{"formula": "strontium hexafluorosilicate", "sg": "R-3m", "xc": "the RPA on formation and cohesion (on r2SCAN's orbitals)", "energy of formation from the elements within the RPA [eV atom⁻¹]": -3.75, "cohesive energy E_coh from ACFDT-RPA [eV atom⁻¹]": 5.04}
{"formula": "K2P", "sg": "R-3m", "xc": "the RPA on formation and cohesion (on r2SCAN's orbitals)", "energy of formation from the elements within the RPA [eV atom⁻¹]": -0.36}
{"formula": "As4Pd4Y3", "sg": "Immm", "xc": "the RPA on formation and cohesion (on r2SCAN's orbitals)", "remark": "from grey As", "energy of formation from the elements within the RPA [eV atom⁻¹]": -1.131}
{"formula": "FeSi-type cobalt monosilicide", "xc": "the RPA on formation and cohesion (on r2SCAN's orbitals)", "remark": "from ferromagnetic hcp Co", "energy of formation from the elements within the RPA [eV atom⁻¹]": -0.469, "measured": "formation enthalpy = -24 kcal/mol (FeSi type)"}
{"formula": "Cs2P2Si", "sg": "Ibam", "xc": "the RPA on formation and cohesion (on r2SCAN's orbitals)", "energy of formation from the elements within the RPA [eV atom⁻¹]": -0.62}
{"formula": "Pt3Ru4", "sg": "R-3m", "xc": "the RPA on formation and cohesion (on r2SCAN's orbitals)", "energy of formation from the elements within the RPA [eV atom⁻¹]": 0.03, "cohesive energy E_coh from ACFDT-RPA [eV atom⁻¹]": 6.12}
{"formula": "BiInS2", "sg": "Cmcm", "xc": "the RPA on formation and cohesion (on r2SCAN's orbitals)", "remark": "from fcc In", "energy of formation from the elements within the RPA [eV atom⁻¹]": -0.372}
{"formula": "CoGa2Ni", "sg": "P4/mmm", "xc": "the RPA on formation and cohesion (on r2SCAN's orbitals)", "remark": "from ferromagnetic hcp Co", "energy of formation from the elements within the RPA [eV atom⁻¹]": -0.301}
{"formula": "scheelite-type yttrium orthovanadate", "sg": "I41/a", "xc": "the RPA on formation and cohesion (on r2SCAN's orbitals)", "energy of formation from the elements within the RPA [eV atom⁻¹]": -3.15}
{"formula": "Mn2Na3O6Sb", "sg": "C2/m", "xc": "the RPA on formation and cohesion (on r2SCAN's orbitals)", "remark": "from α-Mn and O2 molecules", "energy of formation from the elements within the RPA [eV atom⁻¹]": -1.952}
{"formula": "cubic Laves phase CaNi2", "xc": "the RPA on formation and cohesion (on r2SCAN's orbitals)", "energy of formation from the elements within the RPA [eV atom⁻¹]": -0.10, "cohesive energy E_coh from ACFDT-RPA [eV atom⁻¹]": 3.46}
{"formula": "AlSiTe", "sg": "R-3m", "xc": "the RPA on formation and cohesion (on r2SCAN's orbitals)", "energy of formation from the elements within the RPA [eV atom⁻¹]": -0.37, "cohesive energy E_coh from ACFDT-RPA [eV atom⁻¹]": 3.68}
{"formula": "C3O2Zr6", "sg": "C2/m", "xc": "the RPA on formation and cohesion (on r2SCAN's orbitals)", "remark": "from hcp Zr", "energy of formation from the elements within the RPA [eV atom⁻¹]": -1.67}
{"formula": "BRh6Ti2", "sg": "Fm-3m", "xc": "the RPA on formation and cohesion (on r2SCAN's orbitals)", "remark": "from hcp Ti", "energy of formation from the elements within the RPA [eV atom⁻¹]": -0.68}
{"formula": "1T-zirconium disulfide", "xc": "the RPA on formation and cohesion (on r2SCAN's orbitals)", "remark": "from hcp Zr", "energy of formation from the elements within the RPA [eV atom⁻¹]": -1.73, "measured": "formation enthalpy = -576.9 kJ/mol (at 298 K)"}
{"formula": "γ′-Co3Ta", "xc": "the RPA on formation and cohesion (on r2SCAN's orbitals)", "remark": "from ferromagnetic hcp Co", "energy of formation from the elements within the RPA [eV atom⁻¹]": -0.11}